Calculated properties

[B1WC] monoclinic Cd6TeS5 (space group Cm): calculated lowest direct band-gap energy E_dir = 1.530 eV
[GGA-PBEsol] tetragonal Y3In (space group P4/mmm) (remark: without LO-TO splitting): ω_max(Γ) = 151 cm^-1
[HSE] tetragonal YBaCuFeO5 (space group P4mm), under uniaxial strain of +2% in the [001] direction (remark: not the ground state): net spin moment = 0.67 μB per atom
[GGA-PBEsol] ZnLa2 (space group P4/mmm): electronic DOS in a window of about ±0.2 eV centered on the Fermi energy = 1.194 states/eV per atom, G_VRH = 23.46 GPa, VRH Young's modulus = 58.21 GPa, c11 = 64.05 GPa, c12 = 21.37 GPa, c13 = 29.51 GPa
[DFT-LDA] tetragonal RhCu2Ga (space group P4/mmm), under uniaxial strain of +3% in the [110] direction: mean atomic volume = 12.4 A^3/atom
[PET-MAD-S 1.6 (machine-learned potential)] CaHP (space group Pnma): mean atomic volume = 17.7 A^3/atom
[HSE] In3GaP2Sb2 (space group Cm), at 1 GPa: calculated lowest direct band-gap energy E_dir = 0.414 eV
[rVV10] trigonal PtTi2S3Se3 (space group P3m1): minimum optical phonon frequency ω_min at the Γ point (imaginary modes negative) = 24.47 cm^-1
[GGA-PBEsol] tetragonal BaTiN2 (space group P4/nmm): G_VRH = 48.31 GPa, VRH Young's modulus = 127.0 GPa, c11 = 195.1 GPa, c12 = 142.5 GPa, c13 = 65.43 GPa
[r²SCAN] CoSi2 (space group P4/mmm): density = 5.147 g cm⁻³, average nearest-neighbour interatomic distance = 2.336 Å, unit-cell parameter a = 2.702 Å, unit-cell edge length c = 5.087 Å, average distance from the Co site to its 8 nearest neighbors = 2.357 Å; vs experiment: CoSi2 (cubic, Fm-3m): density = 4.95 g/cm³
[GGA-PBEsol] hexagonal Gd2O3 (space group P-3m1), -2.4% biaxial strain in the (10-10) plane: calculated band gap = 3.02 eV; vs experiment: unstrained Gd2O3 (Ia-3): band gap = 5.4 eV (at an unstated temperature)
[r²SCAN] orthorhombic Mg2SiO4 (space group Cmc21), +1.2% (001) biaxial strain: ΔE vs. the undeformed cell = 2.949 meV per atom, mean in-plane normal stress in the tension-positive convention = 4.399 GPa
[r²SCAN+D3(BJ)] monoclinic Sr2KTl3O4 (space group Cm): formation energy = -1.78 eV/atom
[GGA-PBEsol] hexagonal Mo2Ga2C (space group P63/mmc): resistivity ρ at 300 K = 24.2 μΩ·cm; vs experiment: resistivity = 52.5 μΩ cm (polycrystal, 295 K)
[r²SCAN] cubic BaPt4Zn (space group F-43m): calculated band gap = 0.00 eV
[r²SCAN] trigonal InGa5P3Sb3 (space group P3m1), under an applied pressure of 1 GPa: minimum optical phonon frequency ω_min at the Γ point (imaginary modes negative) = 27.23 cm^-1